Al4P3N (space group P-43m); PET-OMAD-S (machine-learned potential); formation energy: -0.64 eV per atom
Zr3C2 (space group P63/mmc); DFT-PBEsol; formation energy: -0.78 eV per atom
MgZnF4 (space group Cmmm); PET-MAD-S 1.6 (machine-learned potential); formation energy: -3.24 eV per atom
GaSb; DFT-PBEsol; formation energy: -0.12 eV per atom; vs lab value: formation enthalpy -41.86 kJ/mol (298 K)
Gd2GeAs2 (space group Ibam); PBE+U; formation energy: -0.83 eV per atom
RbLiGe2 (space group Imm2); DFT-PBEsol; formation energy: 0.18 eV per atom
VHf7Si8 (space group Pmmm); MS2 (remark: doubtful: it includes the strain energy of another functional's geometry); formation energy: -0.34 eV per atom
In4AlAs5 (space group R3m); rSCAN (remark: doubtful: it includes the strain energy of another functional's geometry); formation energy: -0.41 eV per atom
TiCu (space group R-3m); DFT-PBE; formation energy: 0.10 eV per atom; vs lab value: TiCu (P4/nmm): formation enthalpy -22.25 kJ/mol (calorimetry)
Eu2Mn12P7 (space group P-6); PBE+U; formation energy: -0.57 eV per atom
MgCd2Zn2S5 (space group R3m); PBE+D3(BJ); formation energy: -0.92 eV per atom
3R-WSe2 (space group R3m); rVV10; formation energy: -0.46 eV per atom; vs lab value: WSe2 (P63/mmc): formation enthalpy -0.6571 eV/atom (298.15 K, third-law evaluation of vapour pressures at 1173-1423 K, uncertainty 10 kJ/mol, Knudsen effusion)
SnTe (space group Cmcm); DFT-r2SCAN (remark: doubtful: it includes the strain energy of another functional's geometry); formation energy: -0.23 eV per atom; vs lab value: SnTe (NaCl structure (B1), Fm-3m): formation enthalpy -61.2 kJ/mol (298 K)
Cu2InAlO4 (space group C2/m); SevenNet-l3i5 (machine-learned potential); formation energy: -1.56 eV per atom
Pb3ZrTi2O9 (space group P4/mmm); LAK (remark: doubtful: it includes the strain energy of another functional's geometry); formation energy: -2.68 eV per atom
Ni5CuSb2 (space group Amm2); MACE-MPA-0 (machine-learned potential); formation energy: -0.11 eV per atom